Band gap: calculated and measured

KTaO3 (Fd-3m): measured: 4.6 eV (powder) | calculated: DFT-PBE 3.26 eV; DFT-PBEsol 3.38 eV; DFT-HSE06 4.82 eV
Cu3Au-type Nb3Si: measured: 0 eV (Cu3Au type, a metal, no gap) | calculated: DFT-PBE 0.00 eV; DFT (LDA) 0.00 eV; DFT-r2SCAN 0.00 eV
pyrite-type RuSe2: measured: 0.76 eV (single crystal, optical absorption); 0.9 eV; 1.0 eV (optical gap, 300 K, direct) | calculated: PBE0 1.86 eV; DFT-PBE 0.26 eV; DFT (LDA) 0.15 eV
UNi2Si2 (I4/mmm): measured: 0 eV (ThCr2Si2 type, a metal, no gap) | calculated: DFT-r2SCAN 0.00 eV; DFT-PBEsol 0.00 eV; DFT-PBE 0.00 eV
RbHgSbSe3 (P21/c): measured: 1.7 eV (optical gap, roughly, at an unstated temperature, by diffuse reflectance) | calculated: DFT-HSE06 1.79 eV; DFT-PBEsol 1.00 eV; DFT-r2SCAN 1.35 eV
La3Pd4Ge4 (Immm): measured: 0 eV (a metal, no gap) | calculated: r2SCAN+rVV10 0.00 eV; DFT-r2SCAN 0.00 eV; DFT-PBEsol 0.00 eV
cubic Ag2O: measured: 1.2 eV (300 K) | calculated: GW (G0W0 from HSE06) 1.78 eV; DFT-HSE06 1.17 eV; DFT-PBEsol 0.00 eV
Sr4V2O4(Se2O5)(SeO3)4 (Fdd2): measured: 2.66 eV (powder, UV-vis diffuse reflectance) | calculated: PBE0 5.01 eV; DFT-PBEsol 2.69 eV; DFT-HSE06 4.15 eV